DFT (LDA) run on Sr₂Pd (001) [Pnma], slab thickness = 19.3 Å finished: work function = 1.30 eV
DFT (r2SCAN) run on ordered Ba₀.₇₅Ca₀.₂₅ (110) [P4/mmm], slab thickness = 10.1 Å finished: work function = 2.44 eV
DFT (r2SCAN) run on ScMoC2, (11-20) film, about 8 Å thick (on the ordered crystal's own axes), with Lu for the outermost Sc (remark: doubtful) finished: work function = 3.49 eV
hybrid DFT (HSE06) run on Sr₅Ca (010) [Pmmn], slab thickness = 6.2 Å finished: work function = 2.61 eV
hybrid DFT (HSE06) run on Fe₃Ga₂ (11-20) [R-3m], slab thickness = 4.0 Å (remark: doubtful: the cells may be in different spin or electronic states, so their differences needn't come from the stated change) finished: work function = 4.41 eV
HISS run on Co₅Cu (11-20) [P-6m2], slab thickness = 7.4 Å (remark: doubtful: the run may have ended in a false, metastable or unconverged electronic or spin state) finished: work function = 4.38 eV
DFT (r2SCAN) run on TiPt3 [I4/mmm], (100) surface, 5.8 Å film finished: work function = 4.79 eV [experiment: TiPt3 (Pm-3m): work function 5.02 eV (single crystal, (111) face, ultraviolet photoelectron spectroscopy)]
r2SCAN+rVV10 run on MgTi₄N₅ (010) [Immm], slab thickness = 6.3 Å finished: work function = 2.83 eV